Simulation summary

Within PySCF (PBE0-D3), H2O adsorbed on a Ge–Si dimer of the Ge(100) surface under −1% strain is found to have a binding energy of the intact molecule of 0.515 eV, a barrier to moving the hydrogen of 0.352 eV, a binding energy of the split molecule of 2.08 eV and an energy released on splitting of 1.56 eV.
Experimentally, BaNiN (Pnma) has a volume of 19.89 Å³/atom (diffraction). BaNiN in P42/mmc, no. 131 was studied in r2SCAN+rVV10, where its volume equals 18.3 Å³ per atom.
Li2(OH)I in Pnma, no. 62 was studied in r2SCAN, where its density equals 2.74 g/cm³, its energy above competing phases equals -5 meV/atom and its cohesive energy equals 3.48 eV/atom.
CdTe incorporating 10% ZnTe and 10^18.9 lithium atoms per cm³, grown at 1000 °C with anion share 1 under a hydrogen pressure of 10^0 bar and subsequently heat-treated at 600 °C was studied in VASP (PBEsol with hybrid band edges), where its log10 of the holes per cm³ equals 18.08, its acceptor level equals 0.0493 eV, its log10 of the solubility per cm³ equals 21.39 and its supersaturation equals -0.510 eV.
a BaIn2SiSe6(100) slab in I422, no. 97 was studied in r2SCAN+rVV10, where its surface energy equals 0.27 J/m².
Within RPBE energies in a Boltzmann average over cells with 0 to 3 CO, Pt3Sn/Ru/Pt(111) at −2% strain, 100 °C is found to have a CO coverage of 0.00 ML.
Within r2SCAN+rVV10, a Zr3Al(111) slab in Pm-3m, no. 221 is found to have a surface energy of 2.01 J/m².
The (11-21) surface of CsTaSe3 in P63/mmc was studied in PBE (remark: perhaps lowered by a distortion), where its surface energy equals 0.11 J/m².
Rh3Ga2Ge5 in I4/mmm, no. 139 was studied in r2SCAN, where its volume equals 16.3 Å³ per atom.
fourfold vacancy in polar HfO2 at Δμ(O) = −4.15 eV was studied in VASP (PBEsol, Makov-Payne) (remark: Fermi level 2 eV below the conduction edge), where its formation energy equals 1.57 eV.
Within r2SCAN, Pt5Si2 in C2/c, no. 15 is found to have a net moment of 0.00 μB per atom.
Interstitial H in Ni5Al3Si7 in C2 was studied in BEEF-vdW, where its binding energy of one added H atom equals -1.20 eV, its volume that one added H atom takes up equals 3.4 Å³ and its change of the cell's net moment with one H atom added equals 0.00 μB.
LaBi2 in Pnnm (no spin) was studied in r2SCAN, where its computed band gap equals 0.00 eV.
Pt5SnP in P4/mmm, no. 123 was studied in r2SCAN, harmonic, where its lowest optical phonon at Γ (negative if imaginary) by r2SCAN equals 50 cm⁻¹, its highest phonon at Γ without the LO shift by r2SCAN equals 345 cm⁻¹, its lowest phonon among the waves that double the cell (negative if imaginary) by r2SCAN equals 23 cm⁻¹, its most imaginary phonon (negative, or 0 if there is none) by r2SCAN equals 0 cm⁻¹, its top of the phonon spectrum by r2SCAN equals 361 cm⁻¹ and its mean phonon frequency by r2SCAN equals 130 cm⁻¹.
Within r2SCAN, BaBr2 in Pbca, no. 61 is found to have a net moment of 0.00 μB per atom.
Within r2SCAN+rVV10, K2ZnTe2 in Ibam is found to have a density of 3.81 g/cm³, an energy above competing phases of -51 meV/atom and a cohesive energy of 2.74 eV/atom.
Within r2SCAN, Ba2PtBi in Fm-3m is found to have a density of 8.24 g/cm³, an energy above competing phases of 315 meV/atom, a cohesive energy of 3.75 eV/atom and a states at Fermi level of 0.83 per eV per atom.
Os3Pt/Os(0001), 150 °C, 100 Pa was studied in our DFT code (PBE) (remark: counted from water less hydrogen), where its energy of adsorbed O equals -0.23 eV.
Within PBEsol ΔSCF, Ca2(PF6)2ClF in P-1 is found to have a Stokes shift of Ce³⁺ of 0.16 eV.
Within r2SCAN+rVV10, LaAlF6 in R-3, no. 148 is found to have a net moment of 0.00 μB per atom.
SnCl4 in P21/c, no. 14 was studied in DD-r2SCANH with spin-orbit coupling, where its excess of the least direct gap over the band gap by DD-r2SCANH equals 0.00 eV.
Within r2SCAN, HfZr2 in Cm, no. 8 is found to have a net moment of 0.00 μB per atom.
Within HSE (33% exact exchange) defect energies with PBEsol corrections in mass action, zinc-doped AlSb containing 50 mol% GaSb, with a dopant concentration of 10^17.6 cm⁻³, grown at 500 °C and anion share 0.27 is found to have a log10 of the holes per cm³ of 17.53.
Within HSE06, with the vacuum from r2SCAN+rVV10, a Pb3LaO4I(010) slab in Cmcm, no. 63 is found to have an ionisation energy by HSE06 at the most stable face of 4.77 eV and an electron affinity by HSE06 of 1.63 eV.
Within r2SCAN+rVV10, the (010) surface of Li2Si2O5 in Ccc2 is found to have an ionization potential of 6.61 eV.
zinc-doped GaSb containing 20 mol% GaAs, with a dopant concentration of 10^18.2 cm⁻³, grown at 450 °C and anion share 0.3 was studied in HSE (33% exact exchange) defect energies in mass action, where its log10 of the holes per cm³ equals 18.20 and its supersaturation equals -0.539 eV.
ScZr2Po4Te2 in C2/m, no. 12 was studied in r2SCAN+rVV10, where its energy of formation equals -0.90 eV per atom.
NaLaSiSe4 in P212121, no. 19 was studied in r2SCAN+rVV10, where its net moment equals 0.00 μB per atom.
SrPd2P2 in P4/nmm was studied in r2SCAN, where its energy of formation equals -0.85 eV per atom.
Within HSE with exact exchange tuned to Koopmans' condition for each design, a hole in corundum-structured Ga2O3 under strains of +1.2% and 0% is found to have a self-trapping energy of 0.722 eV, a hopping barrier of 0.106 eV, an optical depth of 2.31 eV and an energy left once the hole has gone of 0.000 eV.
Measurements on Ag2MoO4 (Fd-3m) find a formation enthalpy of -840.9 kJ/mol, or -1.245 eV per atom. Within r2SCAN, Ag2MoO4 in Fd-3m is found to have an energy of formation of -1.32 eV per atom.
as-grown diamond (C) with 10^19 cm⁻³ Be doping (growth temperature 1700 °C) was studied in VASP (PBEsol), where its log10 of the holes per cm³ equals 12.73 and its supersaturation equals 3.13 eV.